Q: What does DFT (PBEsol) give for Pb3S2Se [I4/mmm, No. 139] (at a pressure of 2 GPa) (remark: doubtful: the gap is so narrow that the bands may be crossed or inverted)?
A: The calculated smallest direct gap is 0.036 eV.

Q: What does HSE06 hybrid DFT give for Sn2PbSi5 [P-42m] (on the lattice of Sn2GeSi5)?
A: The calculated smallest direct gap is 0.497 eV.

Task: estimate the HSE06 hybrid DFT result for InGaAsP [P-4m2, No. 115].
Answer: calculated smallest direct gap 1.169 eV

Q: What does DFT (PBEsol) give for MgZn4O5 [R-3m]?
A: The calculated smallest direct gap is 1.376 eV.
In experiments on Zn0.8Mg0.2O (alloy, Fm-3m), the smallest direct gap is 4.73 eV (film, abstract says band gap).

Task: estimate the HSE06 hybrid DFT result for GaIn4N5 [Imm2, No. 44].
Answer: calculated smallest direct gap 0.790 eV
Experiment gives Ga0.2In0.8N (alloy, P63mc) a band gap of 0.98 eV (film, 10 K, photoluminescence).

Q: What does GW (G0W0 from r²SCAN) give for Ag2CdSnSe4 [I-42m, No. 121]?
A: The calculated smallest direct gap is 0.507 eV.

Q: What does HSE06 hybrid DFT give for palmierite-type Ba3Nb2O8?
A: The calculated smallest direct gap is 6.225 eV.

Q: What does HSEsol give for Al5PSb4 [R3m, No. 160]?
A: The calculated smallest direct gap is 0.898 eV.

Q: What does HSE06 hybrid DFT give for LaScO3 [R-3]?
A: The calculated smallest direct gap is 5.747 eV.
Experimentally, LaScO3 (Pnma) has a band gap of 6.0 eV (onset of optical conductivity).

Q: What does r2SCAN meta-GGA give for ScAl3N4 [Amm2, No. 38] (at a pressure of 8 GPa)?
A: The calculated smallest direct gap is 3.766 eV.

Task: estimate the HSE06 hybrid DFT result for Li2CdSnBr6 [R3, No. 146].
Answer: calculated smallest direct gap 3.495 eV

Q: What does HSE06 hybrid DFT give for SrPbTeO6 [P312, No. 149] (sheared by +1.5% between the [0001] and [11-20] axes)?
A: The calculated smallest direct gap is 3.446 eV.

Task: estimate the evGW@r²SCAN result for LiZrRhSn [F-43m] (-2.25% biaxial strain in the (001) plane).
Answer: calculated smallest direct gap 2.056 eV

Q: What does B3PW91 give for GaBNAs [P-6m2, No. 187] (biaxially strained by -0.5% in the (0001) plane)?
A: The calculated smallest direct gap is 1.063 eV.

Task: estimate the evGW0@PBEsol result for Mg2SeTe [I-42d, No. 122] (biaxially strained by +0.75% in the (100) plane).
Answer: calculated smallest direct gap 3.611 eV

Task: estimate the TASK result for β-Ga2O3 [C2/m] (+2% biaxial strain in the (001) plane, other dimensions held).
Answer: calculated smallest direct gap 3.783 eV
Experiment gives unstrained Ga2O3 (β, C2/m) a smallest direct gap of 4.9 eV (ARPES).